Computed values

As measured, CsF (Fm-3m) has a C44 of 7.58 GPa (rocksalt). B3LYP gives rocksalt caesium fluoride (Fm$\bar{3}$m) a stiffness matrix element C33 of 38.1 GPa, a stiffness matrix element C44 of 8.4 GPa and a stiffness matrix element C66 of 8.4 GPa.

In experiments on GdAg2 (I4/mmm), the volume is 21.84 Å³/atom (diffraction). vdW-DF2 gives tetragonal GdAg$_2$ (I4/mmm) a volume per atom of 24.8 Å3/atom.